formula; symmetry; case; method; remark; result; observed
Y2Zr3Al3; Amm2; under biaxial strain of +1% in the (010) plane; MACE-MPA-0 (machine-learned potential); doubtful: it relaxed to a cell whose proportions differ from the given one's by over 8%; "strain energy 0.401 meV per atom; average in-plane stress (tensile positive) 0.295 GPa"; -
SnGe2SiO8; Cmm2; -; HSE06@PBE; -; calculated E_gap 3.65 eV; -
WTiTe4; -; atomically thin sheet; DFT-LDA; -; workfunction 5.24 eV; -
CdHg2STe2; P3m1; -; DFT-LDA; -; "stiffness matrix element C44 12.22 GPa; isotropic Poisson ratio (VRH) 0.369; aggregate compressional wave velocity V_P 3.074 km s⁻¹; transverse acoustic velocity v_T in polycrystalline form 1.399 km s⁻¹; elastic Debye temperature θ_D 150.2 K"; -
2H delafossite copper(I) gallium oxide; -; -; DFT (PBE); -; "lowest Γ-point phonon frequency excluding acoustic modes (imaginary reported as negative) 50.74 1/cm; average electronic part of the relative permittivity 5.797; zero-frequency electronic refractive index (directional average) 2.408"; -
Ta2Al3C4; P6_3/mmc; 2.5 GPa; r2SCAN meta-GGA; -; mean density of states in a window of roughly ±0.4 eV centred on E_F 0.129 states/eV per atom; -
SrHfP2; R-3m; 1.5 GPa; revPBE; -; mean atomic volume 22.8 Å³ per atom; -
ZnSiS3; R3c; -1% uniaxial strain parallel to [0001]; PET-OMat-S (machine-learned potential); -; mean atomic volume 17.2 Å³ per atom; -
manganomanganic oxide (Mn3O4); Fdd2; -2.4% uniaxial strain parallel to [001]; DFT (PBEsol); doubtful; hole effective mass (harmonic mean over directions) 2.546 mₑ; -
Zn2SnHfO6; R3; -; mBJ; -; calculated direct gap E_g,dir 4.210 eV; -
sodium lanthanum disulfide (NaLaS2); R-3m; -; MACE-MPA-0 (machine-learned potential); -; ΔH_f -1.87 eV/atom; -
HfNbTi2O8; Pm; -; revTPSS; -; magnetic moment per atom 0.06 μB per atom; -
VAu4; I4/m; under biaxial strain of -2.4% in the (110) plane; DFT (PBE); -; mean atomic volume 16.9 Å³ per atom; -
MnSbO3; C2/c; no spin; r2SCAN meta-GGA; -; calculated E_gap 0.00 eV; -
HfMoPt8; P-1; -; DFT (PBE); -; calculated E_gap 0.00 eV; -
1T-chromium diselenide; -; +2% uniaxial strain parallel to [11-20]; rVV10; -; average Poisson strain -0.599 %; -
Hf2As2S; P-3m1; -; DFT (PBE); -; "crystal density 7.393 g/cm3; mean nearest-neighbour (NN) spacing 2.630 Å; lattice constant a 3.750 Å; cell parameter along the c axis 9.940 Å; mean distance between the arsenic site and the 4 closest atoms 2.884 Å"; -
In2Ga6TeSe7; P3m1; +3.6% shear strain between [1-100] and [0001]; PBE+D3(BJ); -; "mean nearest-neighbour (NN) spacing 2.527 Å; smallest first-neighbour distance of indium 2.620 Å; largest In–ligand distance in the first coordination shell 2.628 Å"; -
Ga2TeSe; -; atomically thin sheet, uniaxial strain ε_xx = -1%, x ∥ shortest lattice vector; HSE06@PBE; -; calculated direct gap E_g,dir 1.793 eV; -
Ga6N3P2As; P3m1; under biaxial strain of +1.2% in the (0001) plane; PET-OMat-S (machine-learned potential); -; "strain energy 2.678 meV per atom; average in-plane stress (tensile positive) 2.139 GPa"; -
MnFe2Pt4Co5; Pmmm; -; DFT (PBEsol); -; ΔH_f -0.10 eV/atom; -
InGaSSe; P-6m2; under biaxial strain of -0.75% in the (0001) plane; HSE06@PBE; -; calculated E_gap 1.45 eV; -
Ge2SeS; Pmc21; +2.4% biaxial strain in the (001) plane, other dimensions held; rev-vdW-DF2; -; calculated direct gap E_g,dir 1.258 eV; unstrained Ge2SeS (alloy, Pnma): smallest direct gap 1.38 eV (polarised absorption and photoreflectance)
Bi3Sb; R3m; under biaxial strain of +1% in the (0001) plane; PBEsol+D3(BJ); -; mean atomic volume 32.5 Å³ per atom; -